First-principles data

DFT-HSE06 run on Ni8Sn in I4/mmm, -3% biaxial strain in the (001) plane (remark: doubtful) finished: V/N = 11.6 Å³ per atom
N12 run on GaAlN2 in R3m, at 4 GPa finished: V/N = 10.5 Å³ per atom
DFT (LDA) run on copper(I) oxide in Pn3̄m finished: V/N = 12.4 Å³ per atom; vs experimental value: volume = 12.96 Å³/atom (diffraction)
DFT-r2SCAN run on Rh2O3(II)-type gallium(III) oxide, +1% uniaxial strain along [001] finished: V/N = 9.4 Å³ per atom; vs experimental value: unstrained Ga2O3 (C2/m): volume = 10.44 Å³/atom (273 K, diffraction)
DFT-PBEsol run on GaAl₃Rb₄Si₂Ge₂ in Imm2 (remark: doubtful: two programs disagree under PBEsol) finished: V/N = 29.8 Å³ per atom
PBEsol+U run on Sn₃AgSr in I4mm finished: V/N = 27.4 Å³ per atom
DFT-PBEsol run on MgIrGa in I4mm, -1% biaxial strain in the (001) plane finished: V/N = 14.9 Å³ per atom
r2SCAN+rVV10 run on MnBaN₃ in Cmcm finished: V/N = 14.5 Å³ per atom
MACE-MPA-0 (machine-learned potential) run on Ca3LaCd4Si4 in C2/m (remark: doubtful: it relaxed to a cell whose proportions differ from the given one's by over 8%) finished: V/N = 23.4 Å³ per atom
PET-OMat-S (machine-learned potential) run on HgMn₃Te₄ in P1, -3% uniaxial strain along [010] finished: V/N = 32.8 Å³ per atom
N12 run on AuCaSi₃ in I4mm finished: V/N = 17.6 Å³ per atom
r2SCAN+rVV10 run on Ni₂YCa in P4/mmm finished: V/N = 19.3 Å³ per atom
DFT-HSE06 run on PtRuHfMg in F4̄3m finished: V/N = 16.1 Å³ per atom
DFT-HSE06 run on ZnHgS₂ in R3m finished: V/N = 22.9 Å³ per atom
vdW-DF-cx run on AlIr₂Sr₂Si in P4mm, -3% biaxial strain in the (001) plane (remark: doubtful: it relaxed to a cell whose proportions differ from the given one's by over 8%) finished: V/N = 22.2 Å³ per atom
DFT-PBEsol run on LaYCu2 in Amm2 finished: V/N = 22.3 Å³ per atom
DFT-r2SCAN run on GaLaSi₂ in P3̄m1 finished: V/N = 21.6 Å³ per atom
PBEsol+D3(BJ) run on RbSrCaO6I in R3, at 5 GPa finished: V/N = 14.6 Å³ per atom
r2SCAN+rVV10+SOC run on Ga₂In₂Zn₄SrBa in Amm2 finished: V/N = 22.6 Å³ per atom
DFT-r2SCAN run on Ba2Ag2Bi2SeS5 in Pm finished: V/N = 26.8 Å³ per atom
DFT-r2SCAN run on Mo2Ir in P-6m2 finished: V/N = 15.1 Å³ per atom
mBEEF run on B5N3P2 in Imm2 finished: V/N = 7.9 Å³ per atom
r2SCAN+rVV10 run on NiTiGe in Pnma finished: V/N = 13.6 Å³ per atom
DFT-HSE06 run on Zn₃Zr₂Ti in P4/mmm finished: V/N = 17.4 Å³ per atom
DFT-PBEsol run on indium monosulfide in Pnnm finished: V/N = 23.1 Å³ per atom; vs experimental value: volume = 23.29 Å³/atom (diffraction)
DFT-HSE06 run on CrRh2Sn in I4/mmm, +2% uniaxial strain along [110] finished: V/N = 15.3 Å³ per atom
DFT (LDA) run on Ag2Ga2SeSTe2 in C2 finished: V/N = 25.2 Å³ per atom
PET-OMat-S (machine-learned potential) run on Ir₂SrB₂N in I4/mmm, at 5 GPa finished: V/N = 12.6 Å³ per atom
mBEEF run on Lu2Si2O7 in C2/m finished: V/N = 12.6 Å³ per atom; vs experimental value: volume = 12.51 Å³/atom (293 K, diffraction)
r2SCAN0 run on BeCd6SeTe6 in R3m finished: V/N = 32.3 Å³ per atom
DFT-r2SCAN run on VZrAs₂ in P6₃mc (remark: not the ground state) finished: V/N = 19.0 Å³ per atom
HISS run on Cu₄Si in I4/m finished: V/N = 11.9 Å³ per atom